First-principles data

- In2Te (Cmcm), -2% biaxial strain in the (100) plane: HISS+SOC density of states within about 0.2 eV of the Fermi level 0.282 states/eV per atom, energy relative to the unstrained cell 4.157 meV/atom, mean in-plane stress, positive in tension -1.139 GPa
- A15 V3Sb: MS1 calculated band gap 0.00 eV; vs expt.: band gap 0 eV (A15, a metal, no gap)
- Sr2CdBi2 (Cmc21), on the lattice of Sr2MgBi2: DFT-PBEsol (remark: doubtful: the gap is so narrow that the bands may be crossed or inverted) calculated band gap 0.04 eV
- SrRhO6I (#149): DFT-HSE06 volume 13.9 Å³ per atom
- La2RhCuC (P4/mmm): DFT-HSE06 calculated band gap 0.00 eV
- PtGaSi (F-43m): PET-MAD-S 1.6 (machine-learned potential) volume 16.6 Å³ per atom
- Y2HfN (#71): DFT-r2SCAN formation energy -0.94 eV per atom
- Cs2NaTlF6 (#225): GAM calculated smallest direct gap 3.804 eV
- YScP (#139): DFT-HSE06 calculated band gap 0.00 eV
- ScPdAg (#194): DFT (LDA) calculated band gap 0.00 eV
- AgBO2 (#122): DFT-PBEsol bulk modulus 208 GPa
- rocksalt GaTe (#225): DFT-PBEsol volume 24.2 Å³ per atom; vs expt.: GaTe (C2/m): volume 29.94 Å³/atom (diffraction)
- Ca4La2AlInO2 (#139): DFT-r2SCAN volume 23.9 Å³ per atom
- CsAgPbF6 (#149): optB88-vdW (remark: doubtful: it relaxed to a cell whose proportions differ from the given one's by over 8%) formation energy -2.10 eV per atom
- Ga2AlP2Sb (#119): TM calculated band gap 0.67 eV
- GaAl3P3Sb (#38): GFN1-xTB (tight binding) lowest optical phonon at the zone centre (negative if imaginary) 31.62 cm⁻¹
- NiAuSn4 (#123): DFT-r2SCAN density 8.912 g/cm³, mean distance to the nearest neighbour 2.763 Å, lattice constant a 4.529 Å, lattice constant c 6.634 Å, mean distance from the Ni site to its 8 nearest neighbours 2.740 Å
- Sr2CaB2O6 (C2/m): DFT-PBEsol mean electronic relative permittivity 3.287, long-wavelength refractive index (mean over directions) 1.813
- TaWNbRu (#216): AM05 density of states within about 0.2 eV of the Fermi level 0.564 states/eV per atom
- Ga5P2As3 (C2), on the lattice of In5P2As3: M06-SX calculated band gap 0.00 eV; vs expt.: unstrained GaAs0.6P0.4 (alloy, F-43m): band gap 1.91 eV (300 K)
- MgPtNiAl (#216): PET-OMat-S (machine-learned potential) bulk modulus 139 GPa
- Mg4Cl3FAt4 (#121): r²SCAN+D3(BJ) (remark: without LO-TO splitting) highest zone-center phonon 329 cm⁻¹
- cubic BAs (F-43m), +1.12% shear strain between [110] and [001]: HSE06+BSE refractive index at 589 nm with excitons 3.353; vs expt.: unstrained BAs (F-43m): refractive index 3.04 (at 908 nm, Fabry-Perot interference)
- Cd3Zn4S6Se (#160): DFT-r2SCAN electron effective mass 0.17 electron masses